Calculations on Cu2TcBr6 (R-3) with r2SCAN+rVV10 yield a volume of 25 Å³ per atom.
With GGA-PBE, we obtain for Föppl-structure lithium peroxide a volume of 8 Å³ per atom. When Li2O2 (P63/mmc) is measured, the volume is 8.47 Å³/atom (diffraction).
Calculations on triclinic AgRaF6 (P-1) with r2SCAN+rVV10 yield a volume of 15 Å³ per atom.
Calculations on orthorhombic AuMn2TlTe4 (Imma) with r2SCAN+rVV10 yield a volume of 27 Å³ per atom.
Calculations on CsLaPo2 (R3m) with HSEsol yield a volume of 45 Å³ per atom.
Calculations on hexagonal InMnNaS3 (P6_3mc) with r²SCAN yield a volume of 21 Å³ per atom.
Calculations on orthorhombic InEu2NaSe4 (Cmmm) with r2SCAN+rVV10 yield a volume of 27 Å³ per atom.
Calculations on half-Heusler lithium zinc antimonide with GGA-PBE yield a volume of 22 Å³ per atom.
Calculations on monoclinic Mn4K3O8 (C2/m) with r²SCAN yield a volume of 13 Å³ per atom.
Calculations on triclinic Hf2CrMn2N5 (P1) with r2SCAN+rVV10 yield a volume of 11 Å³ per atom.
With r²SCAN, we obtain for Y3Ni3Bi2Sb (P3m1) a volume of 22 Å³ per atom.
Calculations on tetragonal MnZnO2 (P4_12_12) with r2SCAN+U yield a volume of 13 Å³ per atom.
With r²SCAN, we obtain for MnCoIrSi (F-43m) a volume of 12 Å³ per atom.
With r²SCAN, we obtain for orthorhombic Mn4O3F5 (Imm2) a volume of 11 Å³ per atom.
Calculations on Li17Mn7SeO25 (Cm) with r2SCAN+U yield a volume of 8 Å³ per atom.
With r²SCAN, we obtain for monoclinic P2SeS2 (Cm) a volume of 29 Å³ per atom.